DFT results

Calculations on Mo3CrAl2C2 in P3m1, trigonal with SevenNet-0 (machine-learned potential) yield a G_Hill of 48.87 GPa, a Young's modulus (Voigt–Reuss–Hill average) of 133.4 GPa, a single-crystal elastic constant C11 of 235.5 GPa, a single-crystal elastic constant C12 of 114.3 GPa, a single-crystal elastic constant C13 of 132.3 GPa and a single-crystal elastic constant C33 of 264.2 GPa.
With LAK, we obtain for spinel MgV2O4 (remark: not the ground state) a DOS within ~0.4 eV of EF of 0.506 states/eV per atom, a spin polarization P close to the Fermi level of 99.94 % and a max. atomic spin moment ms of 1.844 μB. Measurements on MgV2O4 (Fd-3m) find an ordered moment of 0.47 μB (for V, the component along c, at a low temperature, by neutron diffraction, on a single crystal).
Calculations on CsBiSe2 in R3m with r2SCAN yield a calculated band gap of 1.31 eV.
Calculations on La2NiZnO6 in C2/m, monoclinic with PBEsol yield a lattice parameter a of 9.362 Å, a length of lattice vector b of 5.389 Å, a unit cell dimension c of 5.511 Å, a theoretical density of 7.300 g/cc, an avg. NN distance rNN of 1.994 Å and a β (conventional cell) of 125.4 °.
With TM, we obtain for Zr2Ir2Zn in P4/mbm, tetragonal a DOS within ~0.2 eV of EF of 0.823 states/eV per atom.
With rev-vdW-DF2, we obtain for ordered Zr0.5Ti0.5S2 in P2/m, monoclinic a calculated band gap of 0.17 eV.
Calculations on LiVRhTl in F-43m, cubic with vdW-DF-C09 yield a lowest Γ-point phonon frequency excluding acoustic modes (imaginary reported as negative) of 172.4 cm^-1.
Calculations on La3NbO7 in Cmcm, orthorhombic (ε_[010] = +1.6%, uniaxial) with HSE06 yield a lattice parameter a of 11.07 Å, a length of lattice vector b of 7.693 Å, a unit cell dimension c of 7.757 Å, a theoretical density of 6.252 g/cc, an avg. NN distance rNN of 2.157 Å and a minimum distance from Nb to its nearest neighbors of 1.984 Å. When La3NbO7 (Cmcm) is measured, a = 11.176, b = 7.639, c = 7.761 Å (polycrystal, X-ray diffraction, on the paper's own axes).
With SevenNet-0 (machine-learned potential), we obtain for Cd3Pb3S2Se4 in P3m1, trigonal a V/N of 33.1 Å3/atom.
With r2SCAN, we obtain for Hf4Ru3Zn in P4/mmm, tetragonal (under 8 GPa pressure) a calculated band gap of 0.00 eV.
Calculations on Mn6SiGeC2 in I-42m (+2% biaxial strain in the (001) plane) with PBEsol (remark: doubtful) yield a DOS within ~0.2 eV of EF of 0.533 states/eV per atom, a spin polarization P close to the Fermi level of -0.13 %, a max. atomic spin moment ms of 1.600 μB, a strain energy per atom of 13.09 meV per atom and a mean in-plane stress σ∥ (positive = tensile) of 9.726 GPa.
Calculations on Cr4Al3 in I4/mmm, tetragonal (+0.8% biaxial strain parallel to (001)) with MACE-MPA-0 (machine-learned potential) yield a strain energy per atom of 1.301 meV per atom and a mean in-plane stress σ∥ (positive = tensile) of 2.009 GPa.
Calculations on LaPdAuSn2 in P4/nmm, tetragonal (ε_[110] = +1.5%, uniaxial) with TPSS yield a DOS within ~0.2 eV of EF of 0.416 states/eV per atom.
Calculations on Li2CdTe2 in P21/m (at 1.5 GPa) with r2SCAN yield a V/N of 25.5 Å3/atom.
With r2SCAN, we obtain for In4NP2As in Pm, monoclinic (-2% biaxial strain parallel to (100)) a V/N of 22.8 Å3/atom.
With LAK, we obtain for Au3InBi in P3m1, trigonal (+3% biaxial strain parallel to (0001)) a DOS within ~0.2 eV of EF of 0.322 states/eV per atom.
Calculations on K2BaPtO4 in I-4m2, tetragonal with SevenNet-0 (machine-learned potential) yield a G_Hill of 21.32 GPa, a Young's modulus (Voigt–Reuss–Hill average) of 56.64 GPa, a single-crystal elastic constant C11 of 111.2 GPa, a single-crystal elastic constant C12 of 59.72 GPa, a single-crystal elastic constant C13 of 25.47 GPa and a single-crystal elastic constant C33 of 74.28 GPa.
Calculations on ordered CaAl1.5Ga2.5 in P2, monoclinic with HSE06 (remark: doubtful: it includes the strain energy of another functional's geometry) yield a formation energy of -0.32 eV atom⁻¹.
Calculations on Sn3SeTe2 in P-3m1, trigonal (P3m1 atomic arrangement with 17% mixed pairs) with PBEsol yield a formation energy of -0.34 eV atom⁻¹.
Calculations on FeRuCo16 in C2/m with r2SCAN+rVV10 yield a DOS within ~0.4 eV of EF of 0.734 states/eV per atom, a spin polarization P close to the Fermi level of -60.39 % and a max. atomic spin moment ms of 2.987 μB.
With HSE06, we obtain for Co5PtPdNi3 in Amm2, orthorhombic a calculated band gap of 0.00 eV.
Calculations on WCo4NiSi9 in R3m, rhombohedral (ε_[1-100] = -3.6%, uniaxial) with r2SCAN+rVV10 yield a calculated band gap of 0.00 eV.
Calculations on KAgPtF6 in P312, trigonal (-2% biaxial strain parallel to (0001)) with vdW-DF yield a calculated band gap of 1.98 eV.
Calculations on C6H5FN2 in P-1, triclinic with PET-MAD-S 1.6+D3(BJ) (machine-learned potential) yield a formation energy of -0.18 eV atom⁻¹.
With SCAN, we obtain for LaLiCdAs2 in P3m1 (+1.5% biaxial strain in the (0001) plane) a calculated band gap of 1.16 eV.
With PBEsol, we obtain for CdS in R3m, rhombohedral (ε_[1-100] = -1.5%, uniaxial) an effective mass of electrons of 0.12 m₀. In the lab, unstrained CdS (P63mc) shows an electron mass of 0.2 m_e (300 K).
With PET-MAD-S 1.6 (machine-learned potential), we obtain for Al2SbAsS6Se2 in P1, triclinic a V/N of 26.3 Å3/atom.
With r2SCAN, we obtain for pyrite-type PbO2 in Pa-3 (+1% biaxial strain in the (001) plane) a strain energy per atom of 1.500 meV per atom and a mean in-plane stress σ∥ (positive = tensile) of 2.076 GPa.
Calculations on La6Bi3PSe2 in C2/m with PBEsol yield a formation energy of -1.46 eV atom⁻¹.
Calculations on Cs2GeCl3Br in I4mm, tetragonal with MACE-MPA-0 (machine-learned potential) yield a V/N of 37.1 Å3/atom.
With r2SCAN, we obtain for Sr2Cd2As3 in C2/m, monoclinic a formation energy of -0.93 eV atom⁻¹.
Calculations on C10H4Cl5NO2S in P-1, triclinic (ε_[001] = -2%, uniaxial) with HSE06+D3(BJ) yield a calculated smallest direct gap of 3.336 eV, a strain energy per atom of 0.134 meV per atom and a uniaxial stress σ (positive in tension) of -0.199 GPa.